Q: What does r2SCAN give for tetragonal TmAgTe2 (remark: 4f levels left out)?
A: The calculated electronic band gap is 1.09 eV.

Task: estimate the r2SCAN+U result for Cr$_{2}$O$_{3}$(PO$_{4}$) (P2$_{1}$).
Answer: calculated electronic band gap 1.07 eV

Q: What does G0W0 with spin-orbit coupling give for Sr4Nb2O9 (P-3c1)?
A: The calculated electronic band gap is 6.08 eV.

Task: estimate the G0W0 with spin-orbit coupling result for CdZnSe$_{2}$ (P$\bar{4}$m2).
Answer: calculated electronic band gap 1.95 eV
When CdZnSe2 (alloy, F-43m) is measured, the band gap is 2.1 eV (experimental value quoted from Adachi's 2009 compilation).

Task: estimate the r2SCAN result for Ba$_{3}$Ti$_{3}$O$_{8}$ (C2/m).
Answer: calculated electronic band gap 0.00 eV

Q: What does HSE06 give for CaRuO$_{4}$ (P2/c)?
A: The calculated electronic band gap is 1.90 eV.

Q: What does DD-r2SCANH with spin-orbit coupling give for GeNb$_{2}$O$_{6}$ (Cc)?
A: The calculated electronic band gap is 3.07 eV.

Q: What does DD-RSH-CAM with spin-orbit coupling give for GeSiS$_{4}$ (I$\bar{4}$)?
A: The calculated electronic band gap is 4.33 eV.

Task: estimate the r2SCAN+rVV10 result for YTeBr (Pmmn).
Answer: calculated electronic band gap 1.59 eV

Q: What does HSE06 give for bixbyite In2O3 (Ia-3)?
A: The calculated electronic band gap is 2.65 eV.
Experiment gives it an optical gap of 3.7 eV (roughly, the onset of strong absorption, above a weak onset, at an unstated temperature).

Task: estimate the r2SCAN result for K4BeAs2 (R-3m).
Answer: calculated electronic band gap 1.32 eV

Task: estimate the HSE06 result for Be$_{2}$Si$_{2}$AsP$_{3}$ (C2).
Answer: calculated electronic band gap 1.66 eV

Task: estimate the HSE06 with spin-orbit coupling result for AgPbSbS$_{3}$ (P2$_{1}$/c).
Answer: calculated electronic band gap 1.54 eV
Measurements on it find a band gap of 1.5 eV (freieslebenite).

Task: estimate the r2SCAN0 result for Zn$_{2}$AuF$_{5}$ (C2/c).
Answer: calculated electronic band gap 4.00 eV

Task: estimate the HSE06 result for arsenic(V) sulfide (Fdd2).
Answer: calculated electronic band gap 2.99 eV
In the lab, As2S5 (amorphous) shows an optical gap of 2.2 eV (optical absorption edge).

Q: What does r2SCAN give for Nb$_{4}$FeSi (P4/mcc)?
A: The calculated electronic band gap is 0.00 eV.

Q: What does r2SCAN give for Nd2Co5B4 (Fmmm) (remark: 4f levels left out)?
A: The calculated electronic band gap is 0.00 eV.

Q: What does HSE06 give for KInCr$_{2}$O$_{8}$ (C2/m)?
A: The calculated electronic band gap is 3.89 eV.

Q: What does HSE06 give for ZrSnTe4 (Cmc21)?
A: The calculated electronic band gap is 0.62 eV.

Q: What does HSE06 give for PrCrB$_{4}$ (Pbam) (remark: 4f levels left out)?
A: The calculated electronic band gap is 0.00 eV.

Task: estimate the HSE06 result for MgHg$_{3}$S$_{4}$ (I$\bar{4}$2m).
Answer: calculated electronic band gap 1.37 eV

Q: What does r2SCAN+rVV10 give for In$_{3}$SbSe$_{2}$ (I4/mmm)?
A: The calculated electronic band gap is 0.00 eV.

Q: What does r2SCAN give for Zr$_{2}$Pd (Cmcm)?
A: The calculated electronic band gap is 0.00 eV.

Q: What does GW (G₀W₀@r2SCAN) give for Ca6ZrO8 (Fm-3m) (start: r²SCAN)?
A: The calculated electronic band gap is 6.88 eV.

Q: What does HSE06 give for YMg$_{2}$Cr$_{3}$S$_{8}$ (R$\bar{3}$m)?
A: The calculated electronic band gap is 2.55 eV.

Task: estimate the r2SCANh result for NaLiO2 (P63/mmc).
Answer: calculated electronic band gap 3.36 eV

Q: What does G0W0 with spin-orbit coupling give for BaSb$_{2}$O(BO$_{3}$)$_{2}$ (P6$_{3}$/m)?
A: The calculated electronic band gap is 3.91 eV.

Task: estimate the r2SCAN+rVV10 result for Bi$_{5}$Nb$_{3}$O$_{15}$ (Pnc2).
Answer: calculated electronic band gap 1.72 eV

Q: What does PBE0 give for Na4SnO4 (P-1)?
A: The calculated electronic band gap is 4.52 eV.

Task: estimate the HSE06 result for Na3BS3 (C2/c).
Answer: calculated electronic band gap 3.61 eV

Q: What does HSE06 give for Pb$_{2}$Bi$_{2}$Se$_{5}$ (P$\bar{3}$m1)?
A: The calculated electronic band gap is 0.81 eV.

Q: What does r2SCAN+rVV10 give for MgZnTeSe (R3m)?
A: The calculated electronic band gap is 1.00 eV.